Simulation summary

Q: What does Boltzmann equation in PET-MAD, on a structure that the potential relaxed and DFT didn't give for cubic BAs (temperature: 300)?
A: The κC/(κP + κC) at 300 K (phonon BTE, ML potential) is 0.08 %, the fractional four-phonon scattering rate Γ4/Γ_tot of heat-carrying phonons at 300 K from the Boltzmann transport equation (BTE) using an ML interatomic potential is 29.1 %, the phonon mean free path at which the normalized cumulative κL reaches 0.5 (BTE with an MLFF, T = 300 K) is 1160.8 nm, the aa component of the lattice thermal conductivity tensor at 300 K (phonon Boltzmann equation, ML interatomic potential) is 1215.16 W/m-K, the BTE-calculated LTC along the b axis at 300 K using a machine-learning force field (MLFF) is 1215.16 W/m-K and the κL along c at 300 K (MLIP-BTE) is 1215.16 W/m-K.
When BAs (F-43m) is measured, the thermal conductivity is 1200 W/(m K) (300 K) and the thermal conductivity is 1300 W/(m K) (zincblende, single crystal, 298 K, nearly defect-free).

Task: estimate the r²SCAN result for CaGaC₃ in Pmmm.
Answer: magnetization M 0.00 μB per atom

Q: What does rev-vdW-DF2 give for KSnS2 in P63/mmc?
A: The formation energy per atom is -0.79 eV atom⁻¹.

Q: What does HSE give for CaIn₄Te₃ in I4/mcm?
A: The formation energy per atom is -0.59 eV atom⁻¹.

Q: What does r2SCAN+rVV10 give for Hg₂Ta₃Se₆ in P3m1 (remark: the magnetic order is undecided)?
A: The magnetization M is 0.15 μB per atom.

Q: What does r2SCAN+rVV10 give for Rb₁₁Ag₃O₅ in R-3m?
A: The polarised reflectance contrast ΔR at 633 nm is 25 points.

Q: What does r²SCAN give for In₃O₂ in P-3m1?
A: The magnetization M is 0.00 μB per atom.

Task: estimate the r²SCAN result for KInW₂O₈ in P-3m1.
Answer: formation energy per atom -2.24 eV atom⁻¹